MEAM (force field) gives Pt7Ni4 (#2) (+1% biaxial strain in the (010) plane) a volume per atom of 13.8 A^3/atom.
PET-OMat-S (machine-learned potential) gives InGa3Sb3As (#160) (-2% uniaxial strain along [11-20]) a ΔE vs. the undeformed cell of 2.831 meV atom⁻¹ and a uniaxial stress (+ tensile, − compressive) of -1.508 GPa.
DFT-HSE06 predicts that Cs2HfBr5I (#107) (+2% biaxial strain in the (110) plane, other dimensions held) has an average nearest-neighbor distance of 2.952 Å, a d_min(Cs–first shell) of 4.035 Å and a first-shell Cs bond distance (max.) of 4.080 Å.
DFT-PBEsol predicts that IrSn (#166) has a volume per atom of 17.6 A^3/atom. In the lab, IrSn (P63/mmc) shows a volume of 19.05 Å³/atom (diffraction).
DFT-PBEsol gives ScIn2Ga2N5 (R3m) a volume per atom of 13.6 A^3/atom.
MACE-MPA-0 (machine-learned potential) gives LiHg2GaTe4 (#82) an elastic modulus C44 of 16.37 GPa, a ν_H of 0.302, a v_L (polycrystal) of 2.621 km/s, a polycrystalline transverse sound velocity of 1.395 km/s and a Debye temperature from elastic constants of 143.5 K.
HSEsol gives Ca2Ni2O5 (#123) (+2.4% biaxial strain in the (110) plane) (remark: doubtful) a computed E_g (direct) of 0.794 eV.
rev-vdW-DF2 gives Zr2Te (#63) (+1.5% biaxial strain in the (010) plane) an average DOS within approximately ±0.2 eV of the Fermi level of 0.755 states/eV per atom.